Computed values

Compound, Space group, System, Theory, Remark, Result, experimental value
AgCuCdSiS4, I-4, -, AM05, -, directionally averaged hole effective mass (harmonic mean) 0.492 m_e, -
monoclinic C2H4N2NiSe4, No. 14, -, hybrid DFT (HSE06), doubtful: it includes the strain energy of another functional's geometry, formation energy -0.06 eV/atom, -
SnPb2TeO4Br2, Amm2, +1.2% biaxial strain in the (100) plane, DFT-PBEsol, -, volume per atom 20.0 A^3/atom, -
orthorhombic Y3Si5N9O, No. 57, -, hybrid DFT (HSE06), -, calculated energy gap 3.84 eV, band gap = 4.0 eV (powder)
CO2 phase III, -, -, evGW@r2SCAN, -, calculated minimum direct band gap 12.15 eV, -
trigonal ordered LaCuZn0.5Cd0.5, No. 164, -, DFT-PBEsol, -, frequency of the lowest Γ-point optical mode (negative values denote imaginary frequencies) 42.19 cm-1, -
hexagonal Re2GaC, No. 194, at a pressure of 10 GPa, DFT (r2SCAN), -, volume per atom 12.1 A^3/atom, -
orthorhombic VTiTaGe3, No. 44, at a pressure of 10 GPa, LAK, -, N(E) within ~0.2 eV of EF 0.651 states/eV per atom, -
tetragonal AlMn, No. 123, "ε_biax = +2.4% in the (001) plane, all other strains zero", DFT-PBEsol, not the ground state, "N(E) within ~0.4 eV of EF 1.492 states/eV per atom; largest single-site spin moment (m_max) 1.855 Bohr magnetons; total energy per atom referenced to zero strain 14.28 meV/atom; average in-plane normal stress (+ tensile, − compressive) 6.701 GPa", "unstrained AlMn (τ, P4/mmm): ordered moment = 1.94 μB (for Mn)"
tetragonal Ag5HCl4, No. 139, -, PET-MAD-S 1.6 (machine-learned potential), -, formation energy -0.41 eV/atom, -
tetragonal Sr5Pd, No. 123, -, hybrid DFT (HSE06), -, N(E) within ~0.2 eV of EF 0.720 states/eV per atom, -
tetragonal TiTaGe, No. 139, -, DFT-PBEsol, -, volume per atom 16.7 A^3/atom, -